Crystal  Space group  System  Theory  Remark  Atomic volume [Å³ per atom]  experimental value
ZrTi2AgN  P4/mmm  +2% uniaxial strain along [110]  PET-OMAD-S (machine-learned potential)  -  15.1  -
BiNa₂Cs  Pmmn, #59  uniaxially strained by -1.5% along [010]  HSE12s  -  40.7  -
WNbTa₂Ge₂Si₆  I4mm, #107  -  r2SCAN  -  14.7  -
InAl2AsSb2  P3m1  -  PET-MAD-S 1.6 (machine-learned potential)  -  29.0  -
CdMgSeTe  R3m, #160  pressure: 2 GPa  PET-OMat-S (machine-learned potential)  -  30.2  -
Hg₃SSe₂  P3m1, #156  -  PBEsol  -  27.7  -
ZrSi2C3  Pmm2  -  MS-B86bl  -  12.4  -
AlGa₃P₂Sb₂  P3m1, #156  -  LDA  -  23.7  -
LiAuF4  I4/mcm  -  LDA  -  11.3  LiAuF4 (C2/c): volume = 12.22 Å³/atom (diffraction)
GaIn₅S₈  I-4, #82  pressure: 4 GPa  r2SCAN+SOC  -  21.3  -
GaAlBaB₂O₇  R3, #146  -  PBEsol+D3(BJ)  -  15.1  -
Ni₅Mo  Cmmm, #65  pressure: 8 GPa  OFR2  -  10.8  -
Al₃Ca₂  Immm, #71  -  r2SCAN+D3(BJ)-ATM  -  24.1  -
HfCdAg₂Se₂Te₂  Fmm2, #42  -  r2SCAN  -  30.7  -
Sc₂O₂ClBr  P4mm, #99  -  SOGGA  -  17.1  -
Nb₄GeC₂Sb  P-6m2, #187  -  OFR2  -  14.9  -
Hf2NbN2  R-3m  -  HSE06  -  13.4  -
Hg₄CdSSeTe₃  Cm, #8  -  Stillinger-Weber (force field)  -  30.6  -
Ag₃AuLa₂  Pmm2, #25  -  MACE-MPA-0 (machine-learned potential)  -  25.0  -
NaNO₂ (sodium nitrite)  C2, #5  -  PBEsol  -  13.4  NaNO2 (Imm2): volume = 13.00 Å³/atom (30 K, diffraction)
LaNa₂SbTe₄  P2/m, #10  -  PBEsol  -  32.3  -
PbMgF₆  R-3, #148  -  r2SCAN+SOC  -  13.7  volume = 13.88 Å³/atom (diffraction)
Al₅PSb₄  R3m, #160  pressure: 1.5 GPa  r2SCAN  -  27.0  -
Ti2Pt2InBi  I-42d  -  PET-MAD-S 1.6+D3(BJ) (machine-learned potential)  -  20.1  -
Ga₅AlCo₄Ir₂  I4/mmm, #139  -  HSE12s  doubtful  13.6  -
CdRbSbCl₆  P312, #149  -  OFR2  -  31.4  -
trigonal elemental selenium  P3₁21, #152  uniaxially strained by +1% along [0001]  rev-vdW-DF2  -  25.6  unstrained Se (P3121): volume = 27.26 Å³/atom (diffraction)
NbTe (niobium monotelluride)  P-6m2, #187  -  HSE06  -  21.1  -
Mg₂BaO₃  Immm, #71  biaxially strained by +0.8% in the (100) plane  PET-OMat-S (machine-learned potential)  -  13.9  -
AlZr₃  P6₃/mmc, #194  -  r2SCAN+rVV10  -  20.9  AlZr3 (Pm-3m): volume = 21.18 Å³/atom (diffraction)
SnHgAg₂STe₃  Cm, #8  pressure: 6 GPa  LDA  -  26.0  -
Nb₂Ge  P-62m, #189  -  PBEsol  -  16.7  -